First-principles data

F$_6$Hg$_3$Po [R$\bar{3}$] by optB86b-vdW => total magnetic moment per atom 0.00 μB/atom
BrHOPb [P6$_3$mc] by DFT-r2SCAN => ρ 6.23 g/cm^3, energy relative to competing phases 48 meV per atom, cohesive energy (E$_{coh}$) 3.46 eV per atom; vs lab value: BrHOPb (rhombic (laurionite-type, bromolaurionite), Pnma): density = 6.721 g/cm³ (single crystal, 292 K, printed as specific gravity)
PRu$_2$ [Pnma], non-spin-polarized by DFT-r2SCAN => volume per atom 13.1 Å³ per atom; vs lab value: PRu2 (Pnma): volume = 13.09 Å³/atom (diffraction)
RbAs [P3121] by DFT-r2SCAN => total magnetic moment per atom 0.00 μB/atom
AsPtS [P2$_1$3] by DFT-PBEsol => total magnetic moment per atom 0.00 μB/atom
F$_4$H$_6$O$_2$Si$_5$ [P1] by r2SCAN+rVV10 => formation enthalpy -1.50 eV per atom
Ag$_4$S$_6$SeTe [Cm] by DFT-r2SCAN => ρ 4.94 g/cm^3, cohesive energy (E$_{coh}$) 2.86 eV per atom
BiSeCl [C2/m] by r2SCAN+D4 => calculated energy band gap 1.51 eV
Ga$_2$GeW [P4$_2$/mnm] by DFT-PBE => formation enthalpy 0.05 eV per atom
B$_3$CNb$_3$ [Cmcm] by PBEsol, Reuss's bound at 300 K => Reuss lower bound on the bulk modulus at T = 300 K from GGA-PBEsol 282.9 GPa
Sr3Si2N2 [P21/m] by DFT-r2SCAN => formation enthalpy -0.90 eV per atom
Hg$_2$SSe [R3m] by HSE06+D3 => formation enthalpy -0.25 eV per atom